## WP2 [C2/m]
PET-MAD-S 1.6 (machine-learned potential) results
remark: without LO-TO splitting
highest phonon wavenumber at q = 0 (without LO–TO splitting): 437 1/cm
experiment: highest zone-centre phonon = 508 cm⁻¹ (single crystal, Raman scattering)

## Al1 C4 Mo6 Ru1 [P6̄m2, No. 187]
PET-MAD-S 1.6 (machine-learned potential) results
remark: without LO-TO splitting
highest phonon wavenumber at q = 0 (without LO–TO splitting): 619 1/cm

## Ni5 Ta1 [Cmmm, No. 65], -2.25% (001) biaxial strain
PET-OMat-S (machine-learned potential) results
remark: without LO-TO splitting
highest phonon wavenumber at q = 0 (without LO–TO splitting): 282 1/cm

## Ac1 Cl1 S1 [F4̄3m, No. 216], -1% (111) biaxial strain
BEEF-vdW results
remark: without LO-TO splitting
highest phonon wavenumber at q = 0 (without LO–TO splitting): 217 1/cm

## La1 O3 Tl1 [P6₃/mmc, No. 194]
AM05 results
remark: without LO-TO splitting
highest phonon wavenumber at q = 0 (without LO–TO splitting): 565 1/cm

## ZnSnF₆ (zinc hexafluorostannate) [R3̄, No. 148]
r2SCAN results
remark: without LO-TO splitting
highest phonon wavenumber at q = 0 (without LO–TO splitting): 617 1/cm

## Al4 As4 Ga2 N1 P1 [Cm, No. 8]
r2SCAN results
remark: without LO-TO splitting
highest phonon wavenumber at q = 0 (without LO–TO splitting): 616 1/cm

## Sc3GaN [Pm-3m]
SevenNet-0 (machine-learned potential) results
remark: without LO-TO splitting
highest phonon wavenumber at q = 0 (without LO–TO splitting): 314 1/cm

## Tl2SnSTe2 [P3m1]
r2SCAN results
remark: without LO-TO splitting
highest phonon wavenumber at q = 0 (without LO–TO splitting): 163 1/cm

## LiVF6 [C2/m], -2.4% uniaxial strain along [001]
r2SCAN+D3(BJ) results
remark: without LO-TO splitting
highest phonon wavenumber at q = 0 (without LO–TO splitting): 692 1/cm

## Co1 Ti3 [P6₃/mmc, No. 194]
PBEsol results
remark: without LO-TO splitting
highest phonon wavenumber at q = 0 (without LO–TO splitting): 334 1/cm

## Ag2 Sn1 Te3 [Imm2, No. 44]
PBEsol results
remark: without LO-TO splitting
highest phonon wavenumber at q = 0 (without LO–TO splitting): 184 1/cm